First-principles data

We ran MACE-MPA-0 (machine-learned potential) on TiGaP in P-62m (remark: without LO-TO splitting) and found that its highest zone-center phonon frequency is 414 cm-1. We ran PBE+D3(BJ) on InGaAlP$_3$ in Imm2 (remark: without LO-TO splitting) and found that its highest zone-center phonon frequency is 434 cm-1. When InGaAl4N6 in Cm, no. 8 is calculated with PET-MAD-S 1.6 (machine-learned potential) (remark: without LO-TO splitting), the highest zone-center phonon frequency is 799 cm-1. When Te in P3$_1$21 is calculated with rSCAN (remark: without LO-TO splitting), the highest zone-center phonon frequency is 141 cm-1. In experiments on it, the highest zone-centre phonon is 141 cm⁻¹ (Raman at room temperature). We ran DFT-LDA on AlTaO$_4$ in P-4m2 (remark: without LO-TO splitting) and found that its highest zone-center phonon frequency is 788 cm-1. When Ba$_4$Zr$_3$SnO$_{12}$ in P4/mmm ((001)-plane biaxial strain: +2%) is calculated with rigid-ion Morse (force field) (remark: without LO-TO splitting), the highest zone-center phonon frequency is 854 cm-1. When a 2D sheet of LiSbSe$_2$ (strained +2% along both in-plane axes) is calculated with DFT (PBE) (remark: without LO-TO splitting), the highest zone-center phonon frequency is 276 cm-1. When InGaSeTe in P-6m2 ((0001)-plane biaxial strain: +1%) is calculated with PBE+D3(BJ) (remark: doubtful: differences from other cells or methods may come from unequal k-meshes, smearings or other settings; without LO-TO splitting), the highest zone-center phonon frequency is 272 cm-1.